Calculated properties

GeTe (R-3m) | r2SCAN meta-GGA | volume 30.3 Å^3/atom [experiment: GeTe (Fm-3m): volume 26.81 Å³/atom (diffraction)]
BiNaP2Se6 (P21, no. 4) | r2SCAN meta-GGA | calculated smallest direct band-gap energy Eg,dir 2.10 eV
AsS2 (P21, no. 4) | r2SCAN+rVV10 | volume 22.7 Å^3/atom
Al7Co9 (Pm-3m, no. 221) | Meep, on r2SCAN | wire-grid PER at 248 nm 40.6 dB | TM transmittance of the wire-grid polarizer at 248 nm 43 %
GeSb2Te (R3m, no. 160), temperature: 300 | r2SCAN+rVV10 | lattice thermal conductivity along the most conductive direction at 300 K (BTE, r2SCAN) 4.53 W/mK | average LTC at 300 K excluding isotope scattering, from r2SCAN Boltzmann transport calculations 3.41 W/mK | four-phonon scattering fraction for heat-carrying modes at 300 K from the Boltzmann transport equation with r2SCAN 16.2 % | thermal-conductivity-weighted median phonon mean free path at 300 K from r2SCAN BTE calculations 23.7 nm | κph,a (300 K, r2SCAN BTE) 4.53 W/mK | r2SCAN lattice thermal conductivity κL in the b direction at 300 K from the phonon Boltzmann equation 4.53 W/mK
Sr4Ga6O12Te (I-43m) | r2SCAN meta-GGA | magnetic moment per atom 0.00 μB per atom
HfNb4Ti2 (R-3m, no. 166), (11-20)-oriented surface | r2SCAN meta-GGA | surface energy γ 2.04 J m-2
Ba9Br16Sn5 (R-3m, no. 166) | r2SCAN meta-GGA | volume 37.1 Å^3/atom
FeOsSi4 (Cmce, no. 64), temperature: 300 | HSE06 hybrid DFT | BTE-calculated κ_latt in the direction of easiest heat flow at 300 K (DFT-HSE06) 20.79 W/mK | isotopically pure mean κL at 300 K (HSE06, BTE) 20.24 W/mK | fraction of the scattering of heat-carrying phonons arising from four-phonon (4ph) processes in an HSE06 Boltzmann transport calculation at 300 K 1.4 % | HSE06 BTE mean free path Λ50 at 50% thermal conductivity accumulation at 300 K 89.0 nm | BTE-calculated a-axis lattice thermal conductivity κL at T = 300 K at the HSE06 level 19.22 W/mK | phononic thermal conductivity κph parallel to the crystallographic b axis at 300 K from the BTE at the HSE06 level 20.79 W/mK
As4CdGe2Zn (I-4, no. 82) | r2SCAN meta-GGA | mass density 5.41 g/cm3 | decomposition energy (negative if stable) 10 meV per atom | cohesive energy of the solid 2.90 eV per atom
majindeite (Mg2Mo3O8) | r2SCAN+U | a-axis lattice thermal conductivity κ_lat at 300 K (r2SCAN+U, phonon BTE) 22.63 W/mK | lattice thermal conductivity along the b axis at 300 K (BTE, r2SCAN+U) 22.63 W/mK | κL along c at 300 K (r2SCAN+U, phonon BTE) 12.07 W/mK | r2SCAN+U Boltzmann-transport lattice thermal conductivity κl along the highest-κ direction at 300 K 22.63 W/mK | mean free path at which the normalized cumulative κph reaches 0.5 at 300 K in r²SCAN+U BTE calculations 78.2 nm | κl,avg (300 K, isotopically pure, BTE, r²SCAN+U) 20.16 W/mK
half-Heusler GeIrNb (F-43m, no. 216), temperature: 300 | r2SCAN meta-GGA | c-axis phonon thermal conductivity κph at T = 300 K (Boltzmann transport equation, r²SCAN meta-GGA) 32.38 W/mK